First-principles data

compound; symmetry; system; theory; remark; result; observed
Ti2Pt3; Cmcm, #63; -; PET-MAD-S 1.6 (machine-learned potential); -; cell volume per atom 15.7 A^3/atom; -
AgCuF3; Pm-3m, #221; -; DFT-LDA; -; cell volume per atom 11.5 A^3/atom; -
BaTaO3; Pm-3m; -; r2SCAN meta-GGA; -; density of states N(E) averaged over approximately EF ± 0.2 eV 0.236 states/eV per atom; -
ordered Cd0.25Hg0.75S; R3m, #160; +1.2% axial strain in the [11-20] direction; SevenNet-l3i5+D3(BJ) (machine-learned potential); -; "energy relative to the unstrained structure 0.406 meV per atom; uniaxial normal stress (compression negative) 0.415 GPa"; -
Mg2PdAl; P4/mmm, #123; -; RPA@PBEsol; doubtful: it includes the strain energy of another functional's geometry; E_f -0.39 eV atom⁻¹; -
URuIn5; P4/mmm, #123; -; r2SCAN meta-GGA; not the ground state; net magnetization 0.40 μB/atom; -
PbSnO3 (lead metastannate); R-3, #148; -; GGA-PBEsol; -; calculated Eg (direct) 3.009 eV; PbSnO3 (Fd-3m): band gap = 2.8 eV (powder, UV-vis diffuse reflectance)
ordered MoSn0.5Si0.5; R3m, #160; -; GGA-PBEsol; -; E_f 0.15 eV atom⁻¹; -